Simulation summary

Within HSE, Cd₂HgSeTe₂ (Cm) (strained +2.25% in shear between [001] and [010]) is found to have a mean nearest-neighbour distance of 2.724 Å, a shortest Te–neighbor distance in the first coordination shell of 2.816 Å and a longest center-to-vertex distance in the Te coordination polyhedron of 2.846 Å. half-Heusler CuMgBi was studied in LDA, where its formation enthalpy equals -0.1 eV per atom. Within GAM, Ti3Nb3Al2C4 (P3m1) is found to have an electronic density of states near the Fermi level (within about 0.4 eV) of 0.317 states/eV per atom. Cs₂GaScO₄ (P2/m) was studied in HSE, where its aggregate shear-wave velocity V_S equals 2.752 km s⁻¹ and its θ_D from the mean sound velocity equals 369.0 K. Within HISS, Eu₄AgAs (Cmmm) is found to have a calculated electronic band gap of 0.0 eV. ε-TaN (P6̄2m) ((0001) in-plane biaxial strain of -0.8%) was studied in TM, where its cell volume per atom equals 11 A^3/atom. When unstrained TaN (P-62m) is measured, the volume is 11.34 Å³/atom (diffraction). Within GW (G0W0 from HSE06), GaAlS₂Se (Cm) ((100) in-plane biaxial strain of -0.5%) is found to have a calculated electronic band gap of 3.7 eV. CaMg₂Ga₂N₄ (Cm) was studied in r²SCAN+SOC, where its cell volume per atom equals 12 A^3/atom.